First-principles data

- monoclinic N6 Ta3 Y1 [No. 11]: HSE electronic permittivity 9.96, refractive index 3.16, birefringence 0.283, reflectance below the gap 0.269, electronic polarisability 20.3 Å³ per formula unit
- anduoite (RuAs2): r²SCAN electronic permittivity 19.8, ionic permittivity 11.9, refractive index 4.45, birefringence 0.750, reflectance below the gap 0.400, electronic polarisability 10.4 Å³ per formula unit
- SrNi2O4 [P21/m]: r²SCAN+U and HSE06 electronic permittivity 5.21, ionic permittivity 5.53, refractive index 2.28, birefringence 0.555, reflectance below the gap 0.153, electronic polarisability 11.7 Å³ per formula unit
- orthorhombic Li1 O4 P1 Rb2 [No. 36]: HSE electronic permittivity 2.40, refractive index 1.55, birefringence 0.005, reflectance below the gap 0.046, electronic polarisability 9.44 Å³ per formula unit
- blue vitriol (CuSO4·5H2O): r²SCAN+rVV10 and HSE06 (remark: has imaginary modes) electronic permittivity 2.36, refractive index 1.54, birefringence 0.033, reflectance below the gap 0.045, electronic polarisability 12.9 Å³ per formula unit, highest polar longitudinal frequency 3606 cm-1; vs experimental value: refractive index = 1.514 (triclinic, single value listed), size of the birefringence = 0.029 (chalcanthite, single crystal, at 589 nm)
- tetragonal K1 P1 Pd1 S4 [No. 136]: r²SCAN and r²SCAN+rVV10 electronic permittivity 4.14, ionic permittivity 1.71, refractive index 2.03, birefringence 0.343, reflectance below the gap 0.116, electronic polarisability 23.3 Å³ per formula unit
- tetragonal As2 Mg1 O4 [No. 135]: r²SCAN electronic permittivity 3.60, ionic permittivity 4.43, refractive index 1.90, birefringence 0.184, reflectance below the gap 0.096, electronic polarisability 10.9 Å³ per formula unit
- sillimanite-type LiZn(SO4)F: r²SCAN electronic permittivity 2.59, ionic permittivity 5.54, refractive index 1.61, birefringence 0.042, reflectance below the gap 0.055, electronic polarisability 7.17 Å³ per formula unit
- rhombohedral Cu2 Mg1 Rh4 S8 [No. 166]: r²SCAN electronic permittivity 15.1, ionic permittivity 5.98, refractive index 3.89, birefringence 0.056, reflectance below the gap 0.349, electronic polarisability 48.8 Å³ per formula unit
- triclinic F12 Fe2 Pb3 [No. 2]: HSE electronic permittivity 2.97, refractive index 1.72, birefringence 0.031, reflectance below the gap 0.071, electronic polarisability 22.7 Å³ per formula unit
- CaTe2O5 [P21/c]: r²SCAN electronic permittivity 3.55, ionic permittivity 9.04, refractive index 1.88, birefringence 0.167, reflectance below the gap 0.094, electronic polarisability 15.0 Å³ per formula unit
- monoclinic Cs2 N2 Tb6 Te7 [No. 12]: r²SCAN and r²SCAN+rVV10 electronic permittivity 6.50, ionic permittivity 8.50, refractive index 2.55, birefringence 0.298, reflectance below the gap 0.191, electronic polarisability 85.8 Å³ per formula unit
- monoclinic Cu2 Ga2 S3 Se1 [No. 5]: r²SCAN electronic permittivity 7.87, ionic permittivity 2.39, refractive index 2.81, birefringence 0.028, reflectance below the gap 0.225, electronic polarisability 25.7 Å³ per formula unit
- monoclinic Ag3 Li1 O6 Ru2 [No. 12]: HSE electronic permittivity 7.73, refractive index 2.78, birefringence 0.063, reflectance below the gap 0.222, electronic polarisability 24.3 Å³ per formula unit
- trigonal Cu2 Ga1 In1 O4 [No. 164]: r²SCAN electronic permittivity 5.23, ionic permittivity 4.32, refractive index 2.29, birefringence 0.244, reflectance below the gap 0.153, electronic polarisability 13.7 Å³ per formula unit
- trigonal Co2 F6 Sr1 [No. 162]: HSE electronic permittivity 2.15, refractive index 1.47, birefringence 0.034, reflectance below the gap 0.036, electronic polarisability 8.54 Å³ per formula unit
- trigonal Al1 O8 Rb1 Se2 [No. 164]: HSE electronic permittivity 2.42, refractive index 1.56, birefringence 0.034, reflectance below the gap 0.047, electronic polarisability 14.7 Å³ per formula unit
- BaSc2Te4 [Pnma]: r²SCAN and r²SCAN+rVV10 electronic permittivity 9.45, ionic permittivity 8.52, refractive index 3.07, birefringence 0.161, reflectance below the gap 0.259, electronic polarisability 39.3 Å³ per formula unit
- orthorhombic perovskite CsCaI3: HSE electronic permittivity 3.28, refractive index 1.81, birefringence 0.006, reflectance below the gap 0.083, electronic polarisability 22.9 Å³ per formula unit
- Y4Zr3O12 [P-1]: HSE electronic permittivity 3.95, refractive index 1.99, birefringence 0.050, reflectance below the gap 0.109, electronic polarisability 29.8 Å³ per formula unit
- Ba2EuSbO6 [Fm-3m]: r²SCAN and HSE06 (remark: has imaginary modes) electronic permittivity 3.88, refractive index 1.97, birefringence 0.000, reflectance below the gap 0.107, electronic polarisability 18.0 Å³ per formula unit, highest polar longitudinal frequency 716 cm-1
- BaMg(CO3)2 [R-3c]: r²SCAN electronic permittivity 2.69, ionic permittivity 7.66, refractive index 1.64, birefringence 0.171, reflectance below the gap 0.059, electronic polarisability 10.5 Å³ per formula unit; vs experimental value: refractive index = 1.694 (at 589 nm, in the basal plane, 298 K, immersion)
- orthorhombic Na3 O1 S3 V1 [No. 62]: HSE electronic permittivity 3.71, refractive index 1.92, birefringence 0.242, reflectance below the gap 0.100, electronic polarisability 19.0 Å³ per formula unit
- Mg2Mn2Ta2O9 [P-3c1]: r²SCAN+U and HSE06 electronic permittivity 3.93, ionic permittivity 10.0, refractive index 1.98, birefringence 0.011, reflectance below the gap 0.109, electronic polarisability 20.0 Å³ per formula unit